TiCuZnAl (F-43m, no. 216) (at the lattice parameters of TiPdZnAl) was studied in HSE03+SOC, where its calculated band gap equals 0.0 eV.
Within SevenNet-0 (machine-learned potential), MgSeF (C2/m) is found to have an atomic volume of 20 A^3/atom.
HgGaF4 (P-1, no. 2) was studied in r2SCAN+D3(BJ) (remark: without LO-TO splitting), where its highest Γ-point phonon frequency equals 584 1/cm.
Within r2SCAN, LaIrGe (P6_3/mmc, no. 194) is found to have an enthalpy of formation of -0.9 eV per atom.
Within SOGGA, SnSiC (P-3m1, no. 164) (-3% strain applied along the [1-100] axis) is found to have an atomic volume of 17 A^3/atom.
Within HSE06+BSE, SrHOI (P6_3mc, no. 186) (-2% equibiaxial strain in (0001)) is found to have a n_BSE(589 nm) of 2.025.
Within r2SCAN, CsErS2 (R-3m, no. 166) is found to have a largest atomic spin magnetic moment of 2.795 μ_B.
Within r2SCAN, TaNbV2O10 (Amm2) is found to have a lowest optical phonon frequency at Γ (imaginary shown as negative) of -81.50 1/cm, an average high-frequency dielectric constant of 4.857 and a long-wavelength refractive index n∞ averaged over polarisation directions of 2.204.
PbCd3Te4 (Cm, no. 8) was studied in HSE06, where its calculated Eg^dir equals 1.839 eV.
Within r2SCAN, hexagonal InGaO3 (P6_3/mmc, no. 194) (-1.5% strain applied along the [11-20] axis) is found to have a unit cell dimension c of 12.10 Å, a crystallographic density Dx of 6.746 g/cm^3, an avg. NN distance rNN of 1.983 Å, a shortest center-to-vertex distance in the In coordination polyhedron of 2.179 Å, a largest In–ligand distance in the first coordination shell of 2.196 Å and an avg. transverse strain εT of 0.514 %. In experiments on unstrained InGaO3 (P63/mmc), a = 3.31, c = 12.039 Å (diffraction).
Within LDA, TiHf2NbC2 (Pm, no. 6) (remark: doubtful: it includes the strain energy of another functional's geometry) is found to have an enthalpy of formation of -0.6 eV per atom.
SnSiGe2 (P-4m2, no. 115) was studied in PBEsol on HSE06 bands with spin–orbit coupling, where its μn (directional avg., T = 300 K) equals 3219 cm²/(V s), its electron mobility perpendicular to the c axis at 300 K equals 2923 cm²/(V s), its electron mobility μe in the c direction at 300 K equals 3812 cm²/(V s), its isotropically averaged hole mobility (T = 300 K) equals 3188 cm²/(V s) and its μh (⊥ c, 300 K) equals 3412 cm²/(V s).
Ca3Mn2O5 (Immm, no. 71) was studied in r2SCAN-L, where its calculated band gap equals 0.0 eV.
Within LDA, Ga2Al3N5 (R3m) is found to have a direction-averaged hole mass mh (harmonic mean) of 0.610 m_e.
LaTiNO2 (I212121) was studied in PBEsol (remark: doubtful: two programs disagree under PBEsol), where its low-frequency dielectric constant equals 275.
Within PBEsol+U, chalcopyrite ZnSnAs2 (I-42d) is found to have an atomic volume of 25 A^3/atom. In experiments on it, the volume is 25.04 Å³/atom (diffraction).
Sr2Ru2NiIrAs4 (C222, no. 21) was studied in PBEsol, where its average DOS within approximately ±0.2 eV of the Fermi level equals 0.577 states/eV per atom.
Ta3Zr5 (P4/mmm, no. 123) was studied in PBEsol (remark: without LO-TO splitting), where its highest Γ-point phonon frequency equals 178 1/cm.
Within PBEsol, Mn2AlB2 MAB phase (Cmmm, no. 65) (+3% equibiaxial strain in (001)) is found to have a calculated band gap of 0.0 eV. In the lab, unstrained Mn2AlB2 (Cmmm) shows a band gap of 0 eV (metallic, no gap).
Within PBEsol, Zr2Ag3 (I4/mmm, no. 139) is found to have an enthalpy of formation of -0.1 eV per atom.
Within HSE06, RbKSeS (P3m1) is found to have an enthalpy of formation of -1.0 eV per atom.
Within r2SCAN, BaSrSeTe (R3m) is found to have an atomic volume of 37 A^3/atom.
Within r2SCAN+D3(BJ)-ATM, SrLaAu4 (Cmmm, no. 65) is found to have a calculated band gap of 0.0 eV.
Within PET-OMat-S (machine-learned potential), FeNbF6 (Fm-3m, no. 225) (+1% (001) biaxial strain, out-of-plane dimension fixed) (remark: without LO-TO splitting) is found to have a highest Γ-point phonon frequency of 610 1/cm.
Ag2CdSnSe4 (I-42m, no. 121) was studied in MS1, where its atomic volume equals 28 A^3/atom.
Within r2SCAN, ZnSiSb2 (I-42d) is found to have a calculated band gap of 0.8 eV.
Within LDA, BaO3 (Aea2, no. 41) is found to have a calculated band gap of 2.5 eV.
NbCu3 (I4/mmm, no. 139) was studied in PBEsol, where its isotropic Poisson ratio (VRH) equals 0.366.
Ni5InP (P4/mmm, no. 123) was studied in PET-OMat-S (machine-learned potential), where its enthalpy of formation equals -0.3 eV per atom.
Within HSE06, ScPtAgIn (F-43m, no. 216) is found to have an average DOS within approximately ±0.2 eV of the Fermi level of 0.402 states/eV per atom, a Fermi-surface average of vF of 7.113 10⁵ m/s, a Hill-averaged shear modulus GH of 38.54 GPa, an isotropic Young's modulus in the Voigt–Reuss–Hill (VRH) scheme of 104.7 GPa, an elastic modulus C11 of 144.3 GPa and an elastic modulus C12 of 112.4 GPa.
Ge3Si3C2 (Pmm2, no. 25) was studied in LDA, where its average DOS within approximately ±0.2 eV of the Fermi level equals 0.075 states/eV per atom.
Within SevenNet-l3i5 (machine-learned potential), ZrTaO4F (P222_1, no. 17) is found to have an atomic volume of 14 A^3/atom.